2H-SiC in P6_3mc, no. 186; HSE; theoretical direct band gap: 5.121 eV; vs measured: SiC (3C, F-43m): smallest direct gap = 5.8 eV (X5v-X1c critical point transition, assigned with band calculation, reflectivity)
antifluorite Mg2Sn, at p = 3 GPa; PBE0; theoretical direct band gap: 3.010 eV; vs measured: Mg2Sn (Fm-3m) at ambient pressure: smallest direct gap = 1.2 eV
Ga6AlInP8 in Pm, no. 6, uniaxial [010] strain of +0.8%; GGA-PBE; theoretical direct band gap: 1.306 eV
4H-SnS2 in P63mc; HSE06@PBE; theoretical direct band gap: 2.192 eV; vs measured: SnS2 (CdI2 type, P-3m1): smallest direct gap = 2.88 eV (single crystal, forbidden direct transitions, optical absorption)
Ga2PAs in P3m1; GW (G0W0@LDA); theoretical direct band gap: 1.066 eV; vs measured: GaP0.5As0.5 (alloy, F-43m): smallest direct gap = 2.04 eV (polycrystal, 1e+17 carriers per cm³, 300 K, electroreflectance)
GeSi5 in P3m1; LDA (VWN); theoretical direct band gap: 1.326 eV
HfSn3S8 in R-3m, -0.5% uniaxial strain along [1-100]; HSE06@PBE; theoretical direct band gap: 1.600 eV
Na2FCl in R-3m, no. 166; GGA-PBEsol; theoretical direct band gap: 4.182 eV
CuAu-ordered AlGaAs2 in P-4m2, -1.5% biaxial strain in the (110) plane; GW (G0W0@LDA); theoretical direct band gap: 1.355 eV
Cs2AgBiBr6 in Fm-3m, -2.4% biaxial strain in the (001) plane; HSE; theoretical direct band gap: 3.203 eV; vs measured: Cs2AgBiBr6 (Fm-3m): smallest direct gap = 2.5 eV (film, optical absorption)
SnSi4C5 in P3m1; GW (G0W0@PBE); theoretical direct band gap: 3.246 eV
rock-salt NaBr in Fm-3m; GW (G0W0@PBE); theoretical direct band gap: 6.799 eV; vs measured: band gap = 7.1 eV
Na3As-type Na3Sb; HSE03; theoretical direct band gap: 0.907 eV; vs measured: band gap = 1.1 eV (hexagonal, n-type photocathode)
Hf4Se4TeS3, ultrathin sheet; HSE; theoretical direct band gap: 1.057 eV
W2Mo2S7Se, ultrathin sheet, in-plane εxx = εyy = +0.5%; HSE; theoretical direct band gap: 2.147 eV
YCuTi2O6 in Pmn2_1, no. 31; GGA-PBEsol; theoretical direct band gap: 0.822 eV
In4S5Se in C2, no. 5, at p = 1 GPa; HSE06@PBE (remark: doubtful: the step to a band edge, which was taken from another method's bands, may not hold here); theoretical direct band gap: 0.982 eV
InYAl2N4 in P-42m, no. 111; PBE0@PBE; theoretical direct band gap: 3.758 eV
Ca4CI4 in I4/mmm, no. 139; r²SCAN; theoretical direct band gap: 0.421 eV
LuScTaNbO8 in P2, no. 3, under biaxial strain of +1.5% in the (010) plane; LAK; theoretical direct band gap: 4.196 eV
Li5AgCl6 in C2/m, -1% biaxial strain in the (010) plane; vdW-DF-C09; theoretical direct band gap: 3.953 eV
LaCuOTe in P4/nmm, no. 129; PBE0; theoretical direct band gap: 2.907 eV; vs measured: band gap = 2.31 eV (298 K, bulk sample)
YScGaN3 in P3m1, no. 156, under biaxial strain of -2% in the (0001) plane; GGA-PBEsol; theoretical direct band gap: 1.657 eV
SrC2N2Se2 in C2/c, on the lattice of SrC2N2S2; HSE06@PBE; theoretical direct band gap: 4.337 eV